compound  symmetry  case  experimental value  theory  result
Ca2Ag  Pnma  -  -  r2SCAN+rVV10  formation enthalpy -0.2 eV/atom
Pd5InP  P4/mmm  -  -  DFT-PBEsol  square-wire resistivity ρ (w = 8 nm, T = 300 K) 32.4 μΩ cm
LaPt3  Pm-3m, No. 221  compare: elements  -  DFT-PBE  Eg (PBE) 0.00 eV
wurtzite-derived Zn2SbN3  Cmc21  -  Zn2SbN3 (alloy, P63mc): band gap = 1.55 eV (film, 4.25 K, near-band-edge photoluminescence)  hybrid DFT (HSE06)  calculated smallest direct gap 1.61 eV; ρ 6.30 g/cm³; formation energy with respect to competing phases 165 meV per atom
YMgInTe3  R3m, No. 160  -  -  DFT-PBE  magnetization M 0.0 Bohr magnetons per atom
SrMn2Bi2  P-3m1, No. 164  -  -  r2SCAN, averaged at 300 K  average hole effective mass 0.40 m₀
CsTi2Cu2As4  C222, No. 21  -  -  DFT (r2SCAN)  magnetization M 0.0 Bohr magnetons per atom
BiRhTe  P213, No. 198  -  -  DFT (r2SCAN)  static dielectric constant 42
NbS2Cl2  C2/m  temperature: 300  -  r2SCAN+rVV10  lattice thermal conductivity along the most conductive direction at 300 K (dispersion-corrected r2SCAN) 12.4 W/m-K; κ_lat along the lowest-conductivity axis (T = 300 K, BTE, r²SCAN) 1.32 W/m-K; ratio of the largest to the smallest principal lattice thermal conductivity at 300 K in r2SCAN with van der Waals interactions 9.3; isotope-pure κph at T = 300 K, averaged over directions (BTE, r2SCAN) 7.33 W/m-K; mode-averaged phonon linewidth normalized by frequency at 300 K in r2SCAN with van der Waals corrections 0.9 %; fractional contribution of intermode tunnelling to κph at T = 300 K from the phonon Boltzmann equation in r2SCAN 2 %
K3BiOSe3  R3m, No. 160  -  -  DFT (r2SCAN)  atomic volume 30 Å³ per atom
KBO2  R-3c, No. 167  -  -  DFT (r2SCAN)  static dielectric constant 5
Pb2CrS2Br2  I4/mmm  -  -  hybrid DFT (HSE06)  calculated smallest direct gap 1.61 eV